Computed values

compound & space group & measured & method & theoretical minimum vertical gap between the valence and conduction bands [eV] & QP renormalization factor Z_VBM & quasiparticle weight at the conduction band minimum & theoretical band gap in the presence of spin-orbit coupling [eV] & theoretical min. direct gap (incl. SOC) [eV] \\
\hline
WMoSe4 & P-6m2 & Mo0.5W0.5Se2 (monolayer, P63/mmc): optical gap = 1.57 eV (monolayer, 300 K, photoluminescence); WMoSe4 (alloy, P63/mmc): smallest direct gap = 1.6 eV (80 K, reflectance) & GW (G0W0@r2SCAN) & 1.68 & 0.75 & 0.76 & 1.29 & 1.42 \\